[PET-OMat-S (machine-learned potential)] EuH2 in Fm-3m: mean atomic volume = 14.9 Å³ per atom [measured: EuH2 (Pnma): volume = 14.20 Å³/atom (diffraction)]
[AM05] B1 ScN, (001) in-plane biaxial strain of +2%: strain energy = 11.58 meV per atom, mean in-plane stress (negative in compression) = 8.275 GPa
[r²SCAN] CrAsPO7 in P21: total magnetic moment per atom = 0.20 μB per atom
[SevenNet-l3i5 (machine-learned potential)] Pb2AlBiO6 in Fm-3m: formation enthalpy = -1.39 eV per atom
[PBE+D3] Mg3CdN2I2 in Cmm2: calculated min. direct gap = 1.017 eV
[GGA-PBEsol] ordered Ta0.5Nb0.5N in P-6m2, +1.5% [11-20] uniaxial strain: N(E) within ~0.2 eV of E_F = 0.081 states/eV per atom, strain energy = 3.816 meV per atom, uniaxial tensile stress (negative in compression) = 7.784 GPa
[PET-OMat-S (machine-learned potential)] ZrNbCu2 in Pmma (remark: without LO-TO splitting): highest Γ-point phonon frequency = 255 cm⁻¹
[r²SCAN] LaScO3 in C2/m, -1.5% biaxial strain in the (100) plane, other dimensions held: conduction-band effective mass = 1.02 mₑ
[GGA-PBEsol] WMo5 in P2/m, -1.5% uniaxial strain along [100] (remark: doubtful): strain energy = 3.378 meV per atom
[GGA-PBEsol] B2Al2P3As in Amm2: longitudinal sound velocity v_l (polycrystalline) = 8.108 km/s, transverse sound velocity v_t of the polycrystalline aggregate = 4.765 km/s, θ_D from the mean sound velocity = 620.6 K
[GGA-PBEsol] Sn2GeSeTe2 in P3m1, +1% biaxial strain in the (0001) plane, other dimensions held (remark: doubtful: the gap is so narrow that the bands may be inverted): hole eff. mass (directional harmonic avg.) = 0.200 mₑ
[GGA-PBE] La3Ge2N3O4 in Immm: hole eff. mass (directional harmonic avg.) = 1.326 mₑ
[HSE06@PBE] InAl2P3 in Imm2: calculated min. direct gap = 2.366 eV
[SevenNet-0 (machine-learned potential)] HfTaW in Imma (remark: without LO-TO splitting): highest Γ-point phonon frequency = 170 cm⁻¹
[MACE-MPA-0 (machine-learned potential)] MnCoNi in P3m1, (0001) in-plane biaxial strain of -3%: strain energy = 24.33 meV per atom, mean in-plane stress (negative in compression) = -13.40 GPa
[GGA-PBE] Cu3TeS3Cl in R3m, (10-10) in-plane biaxial strain of -2.4% (remark: doubtful): hole eff. mass (directional harmonic avg.) = 1.025 mₑ
[DFT-LDA] LiAg7 in Fm-3m, -0.8% [110] uniaxial strain: volumetric mass density = 10.06 g cm⁻³, average nearest-neighbor distance = 2.792 Å, d_min(Ag–first shell) = 2.792 Å, longest center-to-vertex distance in the Ag coordination polyhedron = 2.816 Å, average transverse strain = 0.272 %
[GGA-PBEsol] willemite-II Si3N4 in I-43d, -4.5% biaxial strain in the (110) plane: conduction-band effective mass = 0.57 mₑ [measured: Si3N4 (amorphous): electron mass = 0.5 m_e (film, approximate value)]
[r²SCAN] AuZn in Fd-3m, lattice parameters set to LiZn values (remark: without LO-TO splitting): highest Γ-point phonon frequency = 189 cm⁻¹
[GGA-PBEsol] NiSc in Pm-3m, under biaxial strain of +3% in the (001) plane, other dimensions fixed (remark: doubtful: the k-mesh, or the interpolation on it, may be too coarse): N(E) within ~0.2 eV of E_F = 0.684 states/eV per atom
[GLLB-SC] B2NP in Cm: hole eff. mass (directional harmonic avg.) = 0.412 mₑ
[HSE03] HfZrS2Se2, nanosheet, +2% in-plane biaxial strain: calculated E_g = 1.45 eV
[GGA-PBE] AlCl3 in R-3c: mean atomic volume = 21.2 Å³ per atom [measured: AlCl3 (C2/m): volume = 22.09 Å³/atom (diffraction)]
[rVV10] ordered MoSe0.25Te1.75 in P3m1: mean atomic volume = 25.9 Å³ per atom
[GGA-PBE] WO3 in Pm-3m, (110) in-plane biaxial strain of +1%: wavenumber of the lowest-lying optical phonon at the Brillouin zone centre (negative if imaginary) = -333.6 cm⁻¹
[PET-OMat-S (machine-learned potential)] Pd5CoGe3 in Amm2: formation enthalpy = -0.45 eV per atom
[rVV10] orthorhombic GeSe: lattice constant a = 11.26 Å, unit cell dimension b = 3.947 Å, lattice parameter c = 4.491 Å, volumetric mass density = 5.046 g cm⁻³, average nearest-neighbor distance = 2.618 Å, shortest Ge–X distance (X any atom) = 2.618 Å [measured: a = 10.818, b = 3.833, c = 4.388 Å (powder XRD, on the paper's own axes), density = 5.52 g/cm³ (orthorhombic)]
[PET-OMAD-S (machine-learned potential)] LiPF6 in R-3: mean atomic volume = 11.3 Å³ per atom
[GGA-PBEsol] LaAgO2 in R-3m (remark: doubtful): conduction-band effective mass = 0.68 mₑ
[GGA-PBE] In5P2As2Sb in Imm2, (001) in-plane biaxial strain of +3%: mean atomic volume = 30.3 Å³ per atom
[GGA-PBE] ordered Ge0.625Si0.375 in P3m1, under biaxial strain of +1.5% in the (0001) plane, other dimensions fixed (remark: without LO-TO splitting): highest Γ-point phonon frequency = 384 cm⁻¹
[GGA-PBEsol] WTiO4 in Cmmm: mean atomic volume = 10.8 Å³ per atom